When Ba2OCl2 (Ibam, no. 72) is calculated with PW91, the calculated direct gap Eg,dir is 3.294 eV.
When a sheet of SnGeSe4 (+2.4% biaxial strain in its plane) is calculated with HSEsol, the calculated direct gap Eg,dir is 1.079 eV.
When CaZn3O4 (R3m, no. 160) (uniaxial strain ε = -3.6% along [11-20]) is calculated with PBE+D3, the calculated direct gap Eg,dir is 1.095 eV.
We ran HSE06@PBE on a freestanding sheet of ordered MoSe1.5S0.5 and found that its calculated direct gap Eg,dir is 1.959 eV.
We ran GGA-PBE on Sr2OS (R-3m, no. 166) and found that its calculated direct gap Eg,dir is 2.890 eV.
When alpha-Ge3N4 (-2.4% biaxial strain parallel to (0001)) is calculated with revPBE, the calculated direct gap Eg,dir is 2.806 eV.
Measurements on CdTe (sphalerite, F-43m) find a band gap of 1.5 eV (at Γ). When 4H-CdTe is calculated with HSEsol, the calculated direct gap Eg,dir is 1.480 eV.
We ran rev-vdW-DF2 on ordered Si2.5Ge0.5C2 (I-4, no. 82) (+1% biaxial strain parallel to (001)) and found that its calculated direct gap Eg,dir is 1.222 eV.
In experiments on FeSi (P213), the smallest direct gap is 0.07 eV (cubic FeSi (B20), single crystal, 7 K, spectroscopic ellipsometry). When naquite (FeSi) is calculated with GGA-PBE, the calculated direct gap Eg,dir is 0.177 eV.
When ordered TlAlS0.5Se1.5 (P3m1, no. 156) (uniaxial strain ε = -0.8% along [1-100]) is calculated with PBE+D3(BJ), the calculated direct gap Eg,dir is 0.699 eV.
When Sr2AlTaO6 (C2/m, no. 12) (uniaxial strain ε = +3% along [010]) is calculated with HSEsol, the calculated direct gap Eg,dir is 4.948 eV.
When Zn6STe5 (Cm, no. 8) (-1% biaxial strain parallel to (010)) is calculated with GGA-PBE, the calculated direct gap Eg,dir is 0.842 eV.
We ran GGA-PBE on HgNCl (P2_1/c, no. 14) (4 GPa) and found that its calculated direct gap Eg,dir is 1.772 eV.
When C3Si (P-4m2) (+1% biaxial strain in the (001) plane) is calculated with rSCAN, the calculated direct gap Eg,dir is 2.129 eV.
We ran LDA on zinc-blende GeC (F-43m, no. 216) and found that its calculated direct gap Eg,dir is 3.181 eV.
When ordered AlP0.25Sb0.75 (Pmm2, no. 25) is calculated with GGA-PBEsol, the calculated direct gap Eg,dir is 0.576 eV.
When a freestanding sheet of BiCl3 (biaxial in-plane strain ε = +1.2%) is calculated with HSE06@PBE, the calculated direct gap Eg,dir is 4.269 eV.
When Ag3AsSe3 (R3c) (at 4.5 GPa) is calculated with GGA-PBEsol (remark: doubtful: the gap is so narrow that the bands may be crossed or inverted), the calculated direct gap Eg,dir is 0.675 eV.
When Pb2CaI6 (P3m1) is calculated with HSE06@PBE, the calculated direct gap Eg,dir is 3.020 eV.
We ran HSE06@PBE on MgCd5Se6 (P3m1) and found that its calculated direct gap Eg,dir is 1.643 eV.
When a freestanding sheet of ordered In0.5Ga0.5Se is calculated with HSEsol, the calculated direct gap Eg,dir is 2.605 eV.
When GaAlO3 (alloy, R-3c) is measured, the band gap is 6.45 eV (film, XPS energy-loss onset). We ran r²SCAN+rVV10 on GaAlO3 (R-3c, no. 167) and found that its calculated direct gap Eg,dir is 3.740 eV.
In experiments on BaSrTi2O6 (alloy, Pm-3m), the smallest direct gap is 3.96 eV (film, optical transmittance). When BaSrTi2O6 (Pm) is calculated with PBE0+D3(BJ)-ATM, the calculated direct gap Eg,dir is 4.684 eV.
We ran SCAN on ordered Hf0.25Ti0.75O2 (Pm, no. 6) (-1% biaxial strain parallel to (001)) and found that its calculated direct gap Eg,dir is 3.719 eV.
When Sr4ScNbO8 (C2/m, no. 12) is calculated with GGA-PBE, the calculated direct gap Eg,dir is 2.405 eV.
Experimentally, WO3 (P21/c) has a smallest direct gap of 3.5 eV (direct optical gap, photoelectrochemical). We ran PBE0@PBE on tetragonal WO3 (P4/ncc, no. 130) and found that its calculated direct gap Eg,dir is 3.374 eV.
When RbCaInP2 (P-4m2, no. 115) (+2.4% biaxial strain parallel to (001)) is calculated with GW (G₀W₀@PBE), the calculated direct gap Eg,dir is 1.523 eV.
We ran PBE0 on Ga4TeSeS2 (P3m1) and found that its calculated direct gap Eg,dir is 1.842 eV.
We ran PBE0 on ScBiAl2O6 (R3, no. 146) (uniaxial strain ε = +0.8% along [0001]) (remark: doubtful: the step to a band edge, which was taken from another method's bands, may not hold here) and found that its calculated direct gap Eg,dir is 5.151 eV.
Experiment gives GeSe (Pnma) a smallest direct gap of 1.15 eV (single crystal, room-temperature absorption). When alpha-GeSe is calculated with LDA, the calculated direct gap Eg,dir is 0.538 eV.
We ran SCAN on ordered BaZr0.5Hf0.5O3 (Fm-3m, no. 225) and found that its calculated direct gap Eg,dir is 3.782 eV.
When Ba2PbSnF8 (P4mm, no. 99) is calculated with PBE+D3(BJ), the calculated direct gap Eg,dir is 3.446 eV.